Computed values

* ordered Cd₀.₅Zn₀.₅Te (space group P3m1), (0001) in-plane biaxial strain of -0.75%: CHGNet 0.3.0 (machine-learned potential) volume 32.5 Å³/atom
* ordered MoS₀.₂₅Te₁.₇₅ (space group Pm): rev-vdW-DF2 volume 24.5 Å³/atom
* PdPt3SiGe3 (space group Pm): PET-OMAD-S (machine-learned potential) volume 15.8 Å³/atom
* Ti2VWSi8 (space group C222), -3% biaxial strain in the (001) plane: CHGNet 0.3.0 (machine-learned potential) volume 13.3 Å³/atom
* RhNiAs (space group P4/nmm): PET-OMat-S (machine-learned potential) volume 13.4 Å³/atom; vs observed: volume = 13.05 Å³/atom (diffraction)
* Au (space group Fm-3m): PBE+D3(BJ) volume 17.5 Å³/atom; vs observed: volume = 16.96 Å³/atom (diffraction)
* rock-salt ScN (space group Fm-3m): SevenNet-0 (machine-learned potential) volume 11.5 Å³/atom; vs observed: volume = 10.94 Å³/atom (diffraction)
* Cs₂SnGeBr₆ (space group P4/m), (100) in-plane biaxial strain of +2.4%: GGA-PBEsol volume 36.2 Å³/atom
* Ca₆SnGeO₂ (space group P4/mmm), P4/mmm ordering, 33% unlike pairs: GGA-PBEsol volume 21.1 Å³/atom
* Nb2AsP (space group Imm2), -0.75% biaxial strain in the (001) plane: LDA volume 15.9 Å³/atom
* PbGeCSi (space group P3m1), (0001) in-plane biaxial strain of -2.4%: GGA-PBEsol volume 19.0 Å³/atom
* Y2Zn17 (space group R-3m), +2.4% uniaxial strain along [0001]: PET-OMat-S (machine-learned potential) volume 16.3 Å³/atom; vs observed: unstrained Y2Zn17 (R-3m): volume = 16.07 Å³/atom (diffraction)
* V5B4C2 (space group Cmmm): GGA-PBE volume 8.5 Å³/atom
* Li2PbIn (space group Pmmm), P4/mmm order with 33% unlike pairs: GGA-PBE volume 21.3 Å³/atom
* Ba2BiNbO6 (space group P4/mmm): GGA-PBE volume 16.2 Å³/atom
* B3 magnesium oxide: GGA-PBE volume 12.5 Å³/atom; vs observed: MgO (Fm-3m): volume = 9.28 Å³/atom (77 K, diffraction)
* potassium tetrafluoroargentate(II) (space group Cmmm): GGA-PBEsol (remark: doubtful: it relaxed to a cell whose proportions differ from the given one's by over 8%) volume 17.9 Å³/atom; vs observed: K2AgF4 (Cmce): volume = 17.95 Å³/atom (200 K, diffraction)
* CdGeO2 (space group Pnma): rev-vdW-DF2 volume 15.1 Å³/atom
* ordered W₀.₅Mo₀.₅O₃ (space group P4/nmm), (001) in-plane biaxial strain of -1%: GGA-PBE volume 14.4 Å³/atom
* PbSi₇C₈ (space group Pm): PET-OMAD-S+D3(BJ) (machine-learned potential) volume 11.0 Å³/atom
* B2 cobalt monosilicide: SevenNet-l3i5 (machine-learned potential) volume 10.8 Å³/atom
* Li5PS4Cl2 (space group Amm2), +1% biaxial strain in the (001) plane: GGA-PBE volume 19.3 Å³/atom
* IrCu₇ (space group P4/mmm), +1.5% [110] uniaxial strain: SevenNet-l3i5 (machine-learned potential) volume 12.4 Å³/atom
* vacancy-ordered double perovskite cesium hexachlorostannate (space group Fm3̄m): LDA volume 28.0 Å³/atom; vs observed: volume = 30.97 Å³/atom (diffraction)